Calculated properties

* BiSb3Te6, two-dimensional (2D) nanosheet, in-plane εxx = εyy = +1%: HSE06@PBE calculated minimum direct band gap 1.287 eV
* rhombohedral BiSbSe3 (R3m): LDA (remark: doubtful: the gap is so narrow that the bands may be crossed or inverted) calculated minimum direct band gap 0.068 eV
* trigonal Ga7AlP8 (P3m1): PBEsol calculated minimum direct band gap 1.342 eV
* 2H-SiGe: HSE06@PBE calculated minimum direct band gap 0.965 eV
* Li2ClBr (P3m1): r2SCAN calculated minimum direct band gap 5.806 eV
* tetragonal ScBa2NbO6 (P4/mmm), biaxially strained by -0.8% in the (001) plane: LDA calculated minimum direct band gap 0.456 eV
* B3P2As (I-4m2), +0.5% uniaxial strain along [100]: LDA calculated minimum direct band gap 0.960 eV
* orthorhombic HfSn2SiO8 (Cmm2): r2SCAN calculated minimum direct band gap 2.680 eV
* tetragonal Ba2ZrTiO6 (P4mm), initial space group Cm: GLLB-SC calculated minimum direct band gap 4.703 eV
* monoclinic Nb2O5 (P2/m): r2SCAN calculated minimum direct band gap 2.874 eV; vs observed: Nb2O5 (orthorhombic, Pbam): band gap = 3.5 eV
* SnWO5 (Pmn21), -1.5% biaxial strain in the (010) plane: PBE0@PBE calculated minimum direct band gap 3.687 eV
* MgSiO3 (R32): r2SCAN calculated minimum direct band gap 6.338 eV; vs observed: MgSiO3 (enstatite, Pbca): band gap = 8.8 eV (300 K, normal-incidence specular reflectance)
* zincblende AlSb: GW (G0W0@PBE) calculated minimum direct band gap 2.352 eV; vs observed: smallest direct gap = 2.3 eV
* tetragonal Hf2ZrTiO8 (I-4): PBEsol calculated minimum direct band gap 3.541 eV
* Ni2In-type CaH2 (P63/mmc): PBE+D3(BJ) calculated minimum direct band gap 2.340 eV
* Al8AsP3Sb4 (R3m), +3% uniaxial strain along [11-20]: PBEsol (remark: doubtful: the gap is so narrow that the bands may be crossed or inverted) calculated minimum direct band gap 0.142 eV
* rhombohedral Ge2ZrTiO6 (R3m), -1.2% strain applied along the [0001] axis: HSE06 calculated minimum direct band gap 3.794 eV
* W2TeO9 (Cmmm), -3.6% uniaxial strain along [100]: HSE06@PBE calculated minimum direct band gap 3.102 eV
* monoclinic HfGeSi4N8 (Pm): r2SCAN calculated minimum direct band gap 3.443 eV
* tetragonal K5Sr2As3 (I4/mmm): PBE0 calculated minimum direct band gap 1.381 eV
* monoclinic Zn2HfSnN4 (Pc), +1.5% strain applied along the [010] axis: HSEsol calculated minimum direct band gap 2.368 eV
* trigonal PbCl2 (P3m1): r2SCAN calculated minimum direct band gap 3.462 eV; vs observed: PbCl2 (orthorhombic, Pnma): band gap = 4.88 eV (298 K)
* trigonal GaAlN2 (P3m1), biaxially strained by +0.5% in the (0001) plane: HSE06@PBE calculated minimum direct band gap 3.928 eV
* cubic Cs2GeF6 (Fm-3m), at the lattice parameters of Cs2SiF6: r2SCAN calculated minimum direct band gap 7.452 eV
* orthorhombic Ga3AsP2 (Imm2): PBE calculated minimum direct band gap 1.010 eV
* rhombohedral Li2NbBiO6 (R-3), biaxially strained by +1.5% in the (0001) plane: PBEsol calculated minimum direct band gap 1.482 eV
* hexagonal AlGa5N6 (P-6m2): RPBE+D3 calculated minimum direct band gap 1.927 eV
* hexagonal AlBN2 (P-6m2), at a pressure of 2 GPa: PBE+D3(BJ) calculated minimum direct band gap 2.168 eV
* Sb2SeTe2, sheet: revPBE calculated minimum direct band gap 0.903 eV
* SnO2 (I-4): PBE calculated minimum direct band gap 2.187 eV; vs observed: SnO2 (rutile, P42/mnm): band gap = 3.7 eV (0 K)
* orthorhombic LiTa3O8 (Pmmn): PBEsol calculated minimum direct band gap 3.052 eV
* Zn2STe (R3m), +1.6% biaxial strain in the (0001) plane: HSE06@PBE calculated minimum direct band gap 1.163 eV